DFT results

vdW-DF-cx run on cobalt nitride Co₄N (Pm-3m) (remark: without LO-TO splitting) finished: highest phonon wavenumber at q = 0 (without LO–TO splitting) = 656 1/cm
PBEsol run on PtZn2Al (Pmmn) (remark: without LO-TO splitting) finished: highest phonon wavenumber at q = 0 (without LO–TO splitting) = 282 1/cm
PBEsol run on LiCa2AsO (P4/mmm) (remark: without LO-TO splitting) finished: highest phonon wavenumber at q = 0 (without LO–TO splitting) = 430 1/cm
PET-OMAD-S (machine-learned potential) run on Pb₄GeS₃Se₂ (I4mm), on the lattice of Pb4SnS3Se2 (remark: without LO-TO splitting) finished: highest phonon wavenumber at q = 0 (without LO–TO splitting) = 229 1/cm
r2SCAN run on Zn₂BiSbO₆ (R-3) (remark: without LO-TO splitting) finished: highest phonon wavenumber at q = 0 (without LO–TO splitting) = 660 1/cm
MACE-MPA-0 (machine-learned potential) run on tungsten vanadium carbide WVC₂ (Pmm2) (remark: without LO-TO splitting) finished: highest phonon wavenumber at q = 0 (without LO–TO splitting) = 606 1/cm
BEEF-vdW run on intermetallic Ni₂AuCd (P4/mmm), +1% uniaxial strain along [100], other dimensions held (remark: without LO-TO splitting) finished: highest phonon wavenumber at q = 0 (without LO–TO splitting) = 201 1/cm
r2SCAN run on magnesium indium tin oxide MgIn₂SnO₆ (R3), -0.5% uniaxial strain along [1-100] (remark: without LO-TO splitting) finished: highest phonon wavenumber at q = 0 (without LO–TO splitting) = 638 1/cm
r2SCAN run on intermetallic NbMo₃ (Immm), at 8 GPa (remark: without LO-TO splitting) finished: highest phonon wavenumber at q = 0 (without LO–TO splitting) = 283 1/cm
HSE06 run on intermetallic NbRhAl₂ (P4/mmm) (remark: without LO-TO splitting) finished: highest phonon wavenumber at q = 0 (without LO–TO splitting) = 389 1/cm
PBEsol run on Ca₅Se₄Te (I4/m), -3% biaxial strain in the (001) plane (remark: without LO-TO splitting) finished: highest phonon wavenumber at q = 0 (without LO–TO splitting) = 244 1/cm
r2SCAN run on B2AsN (P-4m2), +0.5% biaxial strain in the (001) plane (remark: without LO-TO splitting) finished: highest phonon wavenumber at q = 0 (without LO–TO splitting) = 859 1/cm
PBEsol run on Pb5Sn3Se8 (R-3m) (remark: without LO-TO splitting) finished: highest phonon wavenumber at q = 0 (without LO–TO splitting) = 151 1/cm
PBEsol run on LiGeP (R3m) (remark: without LO-TO splitting) finished: highest phonon wavenumber at q = 0 (without LO–TO splitting) = 493 1/cm
rVV10 run on HfSnS2Se2 (Cm), -1.5% uniaxial strain along [001] (remark: without LO-TO splitting) finished: highest phonon wavenumber at q = 0 (without LO–TO splitting) = 300 1/cm
PBEsol run on Mg2PAs3 (Cmc21) (remark: without LO-TO splitting) finished: highest phonon wavenumber at q = 0 (without LO–TO splitting) = 394 1/cm
r2SCAN run on Mg2Zn2S3Te (P3m1), at 2 GPa (remark: without LO-TO splitting) finished: highest phonon wavenumber at q = 0 (without LO–TO splitting) = 418 1/cm
PBEsol run on intermetallic Ni₂Cu₂Al (I4/mmm), -2% biaxial strain in the (001) plane (remark: without LO-TO splitting) finished: highest phonon wavenumber at q = 0 (without LO–TO splitting) = 342 1/cm
rVV10 run on BClBrI (P21/m), at 3 GPa (remark: without LO-TO splitting) finished: highest phonon wavenumber at q = 0 (without LO–TO splitting) = 845 1/cm
PET-OMat-S+D3(BJ) (machine-learned potential) run on CBrN (Pmmn), at 6 GPa (remark: without LO-TO splitting) finished: highest phonon wavenumber at q = 0 (without LO–TO splitting) = 2239 1/cm; vs measured: CBrN (Pmmn) at ambient pressure: highest zone-centre phonon = 2190 cm⁻¹ (polycrystal, 78 K, Raman)
PBEsol run on palladium platinum silver sulfide Pd₃PtAg₂S₆ (P-3m1), at 8 GPa (remark: without LO-TO splitting) finished: highest phonon wavenumber at q = 0 (without LO–TO splitting) = 370 1/cm
MACE-MPA-0 (machine-learned potential) run on intermetallic Mn₅Ga (Cmmm) (remark: doubtful: it relaxed to a cell whose proportions differ from the given one's by over 8%; without LO-TO splitting) finished: highest phonon wavenumber at q = 0 (without LO–TO splitting) = 248 1/cm
r2SCAN run on LiNbO3-type MgTiO₃ (R3c) (remark: without LO-TO splitting) finished: highest phonon wavenumber at q = 0 (without LO–TO splitting) = 793 1/cm; vs measured: MgTiO3 (R-3): highest zone-centre phonon = 714 cm⁻¹ (powder, 293 K, Raman spectroscopy)
r2SCAN run on indium telluride InTe (Fm-3m), +2.4% biaxial strain in the (111) plane (remark: without LO-TO splitting) finished: highest phonon wavenumber at q = 0 (without LO–TO splitting) = 78 1/cm